DFT results

DFT (r2SCAN) gives SrTa2O6 (Pnma) a calculated band gap of 3.83 eV. As measured, it has a band gap of 4.4 eV (orthorhombic). hybrid DFT (HSE06) gives Na3OCl (Pm-3m) a calculated band gap of 3.63 eV. hybrid DFT (HSE06) gives PdZr7O16 (P1) a calculated band gap of 3.20 eV. r2SCANh predicts that Sr2Fe2O5 (Fmmm) has a calculated band gap of 2.60 eV. Measurements on Sr2Fe2O5 (Ima2) find a band gap of 2.0 eV (film, optical transmission edge). hybrid DFT (HSE06) gives GeSiTe3 (P-1) a calculated band gap of 1.58 eV. r2SCAN+rVV10 predicts that InGaS3 (Cmc21) has a calculated band gap of 2.23 eV. As measured, InGaS3 (P61) has a band gap of 2.73 eV (imaging spectroscopic ellipsometry). r2SCAN+rVV10 gives Mg6PdIn3 (P21/m) a calculated band gap of 0.00 eV. HSEsol gives Cs16LiCu15Se16 (C2/m) a calculated band gap of 2.46 eV. G0W0 with spin-orbit coupling predicts that Sr2AgScO4 (P2_1/c) has a calculated band gap of 3.36 eV. DD-r2SCANH with spin-orbit coupling gives K7NaPb4Cl16 (Cm) a calculated band gap of 5.35 eV. r2SCANh predicts that Zn2OS (I-42d) has a calculated band gap of 2.44 eV. When ZnO0.5S0.5 (alloy) is measured, the band gap is 2.6 eV (films by pulsed laser deposition and ALD). DFT (r2SCAN) gives Dy3InN (Pm-3m) (remark: 4f levels left out) a calculated band gap of 0.00 eV. PBE0 gives ZnHfF6 (Fm-3m) a calculated band gap of 9.42 eV. HSEsol gives Ca7Sc16TiSe32 (C2/m) a calculated band gap of 1.00 eV. hybrid DFT (HSE06) gives TeSO4 (Cc) a calculated band gap of 4.23 eV. hybrid DFT (HSE06) gives CdAl4Sb4S (I-4) a calculated band gap of 1.67 eV. hybrid DFT (HSE06) gives LiGeSbTe3 (Imm2) a calculated band gap of 0.00 eV. DFT (r2SCAN) predicts that CaIrGa (Pnma) has a calculated band gap of 0.00 eV. DFT (r2SCAN) predicts that NdPd3S4 (Pm-3n) (remark: 4f levels left out) has a calculated band gap of 0.00 eV. DFT (r2SCAN) predicts that Ti32ON40 (I4/m) (spin polarisation off) has a calculated band gap of 0.00 eV. HSE06+D3 gives Ag2MgSiS4 (Pc) a calculated band gap of 3.26 eV. r2SCAN+rVV10 predicts that HgCd2Se3 (Cc) has a calculated band gap of 0.43 eV. hybrid DFT (HSE06) gives La2SbN (P4/nmm) (remark: without spin-orbit coupling) a calculated band gap of 0.13 eV. hybrid DFT (HSE06) predicts that ordered Hf0.5Zr0.5O2 (P-1) has a calculated band gap of 5.38 eV.